Calculated properties

We ran PBEsol+D3(BJ) on CsRbSnI6 [F-43m] and found that its mean atomic volume is 39 Å³ per atom. We ran PET-MAD-S 1.6 (machine-learned potential) on B20 CoSi [P213] and found that its B_0 is 212 GPa. As measured, it has a bulk modulus of 207 GPa. When Ni2In-type Mg2Sn [P63/mmc] is calculated with PBEsol, the mean atomic volume is 22 Å³ per atom. When Mg2Sn (Fm-3m) is measured, the volume is 25.73 Å³/atom (diffraction). We ran PBEsol on Tl5Sb4Bi [Cm] (on the lattice of In5Sb4Bi) and found that its average nearest-neighbour interatomic distance is 2.831 Å and its mean bond length between the Tl site and its 4 nearest neighbours is 2.843 Å. When MgSn2GeO4 [Cm] (at 2 GPa) is calculated with rev-vdW-DF2, the unit cell dimension a is 4.656 Å, the unit-cell edge length b is 4.493 Å, the cell parameter along the c axis is 11.29 Å, the ρ is 5.702 g/cm3, the average nearest-neighbour interatomic distance is 2.039 Å and the minimum distance from Sn to its nearest neighbors is 2.105 Å. When ordered VSn0.5Si0.5H [Pmm2] is calculated with LDA, the DOS within ~0.2 eV of E_F is 0.471 states/eV per atom. We ran PBE on Y3SiN4Br [P-43m] (+4.5% shear strain between [110] and [001]) and found that its average nearest-neighbour interatomic distance is 2.102 Å, its minimum distance from Br to its nearest neighbors is 2.612 Å and its maximum first-shell Br–neighbour separation r_max is 2.755 Å. We ran PBEsol on InGaAl2N4 [Pm] (-2.4% biaxial strain in the (010) plane) and found that its CBM effective mass is 0.21 mₑ. When zinc-blende Si0.5Ge0.5 (+1.8% shear strain between [110] and [001]) is calculated with PBE, the lowest zone-centre optic mode frequency (negative when imaginary) is 395.7 1/cm. We ran PBEsol on Ge3SiO8 [Cmmm] (+2% biaxial strain in the (001) plane) and found that its maximum first-shell Ge–neighbour separation r_max is 1.971 Å and its out-of-plane strain normal to (001) is -1.102 %. When Sc2TiBiO6 [R3] is calculated with PBEsol, the C44 is 61.70 GPa and the maximum site-projected spin moment is 0.311 μ_B. We ran PBEsol on Ir5Ni [P-6m2] and found that its mean atomic volume is 14 Å³ per atom. When ordered Hf0.5Zr0.5NbO4 [P2/m] is calculated with PBE, the ΔE_f is -2.8 eV atom⁻¹. We ran rSCAN on ordered GeS0.25Se0.75 [Pm] (+3.6% biaxial strain in the (001) plane) and found that its theoretical band-gap energy is 1.1 eV. In the lab, GeS0.25Se0.75 (alloy, Pnma) shows a band gap of 1.27 eV (nanostructure, diffuse reflectance). We ran PBE on BaNCTeCl [P21/m] and found that its CBM effective mass is 1.64 mₑ. When WSSe [R3m] is calculated with MACE-MPA-0 (machine-learned potential) (remark: doubtful: it includes the strain energy of another functional's geometry), the ΔE_f is -0.6 eV atom⁻¹. We ran PBEsol on Mg2Co3Ni3C2 [P-4m2] and found that its ΔE_f is -0.1 eV atom⁻¹. When L12 Fe3Ga is calculated with revPBE, the mean atomic volume is 13 Å³ per atom. When it is measured, the volume is 12.67 Å³/atom (diffraction). We ran HSE06@PBE on Na6S5O [P31m] (-0.5% biaxial strain in the (0001) plane) and found that its theoretical direct band gap is 2.532 eV. We ran HSE06@PBE on MgTaNbO6 [P-421m] (-0.8% uniaxial strain along [001]) and found that its theoretical direct band gap is 4.362 eV. When HfVSiGe [Pmm2] is calculated with PBE, the DOS within ~0.2 eV of E_F is 0.643 states/eV per atom. We ran PBE on YSc2N3 [Cmcm] (-2.25% uniaxial strain along [010]) and found that its mean atomic volume is 15 Å³ per atom. When ordered NiSi0.25Ge0.75 [Pm] (-2.25% biaxial strain in the (010) plane) is calculated with PBEsol, the mean atomic volume is 13 Å³ per atom. When violarite (FeNi2S4) [Fd-3m] is calculated with LDA, the ΔE_f is -0.6 eV atom⁻¹. When MgCl2 [I-42d] is calculated with PBE, the C33 is 8.95 GPa, the C44 is 3.62 GPa, the ν_H is 0.233, the longitudinal sound velocity v_l (polycrystalline) is 2.183 km/s, the transverse elastic wave velocity in the polycrystal is 1.288 km/s and the Θ_D (elastic) is 132.3 K. When Os [P63/mmc] (+3% biaxial strain in the (11-20) plane) is calculated with PBEsol, the lowest zone-centre optic mode frequency (negative when imaginary) is 145.8 1/cm. When TiVO4 [Pmc21] (+2% biaxial strain in the (001) plane) is calculated with PBE, the mean atomic volume is 17 Å³ per atom. When PbSi2CGe2 [P3m1] is calculated with PBEsol (remark: doubtful: it includes the strain energy of another functional's geometry), the ΔE_f is 0.6 eV atom⁻¹. We ran LAK on Co2Si [P63/mmc] and found that its DOS within ~0.2 eV of E_F is 0.678 states/eV per atom. We ran r2SCAN on Co3Ni2Si10 [C2/m] (-3% uniaxial strain along [100], other dimensions held) and found that its average nearest-neighbour interatomic distance is 2.259 Å, its minimum distance from Co to its nearest neighbors is 2.249 Å and its maximum first-shell Co–neighbour separation r_max is 2.305 Å. We ran PET-OMat-S (machine-learned potential) on ordered ZnSe0.5Te0.5 [P3m1] and found that its ΔE_f is -0.6 eV atom⁻¹. We ran PET-MAD-S 1.6 (machine-learned potential) on ordered Ge0.25Si0.75 [P-4m2] (+1% biaxial strain in the (100) plane) and found that its strain energy is 2.244 meV per atom and its avg. in-plane stress (+ = tension) is 1.734 GPa.